How well do first-principles methods describe KAsF6 (R-3)?

### Lattice constant c
| source | value | notes |
|---|---|---|
| expt. | 7.274 Å | 291 K, diffraction |
| expt. | 7.32 Å | single crystal, single-crystal XRD |
| DFT (PBEsol) | 7.217 Å | calculated |
| DFT (r2SCAN) | 7.17 Å | calculated |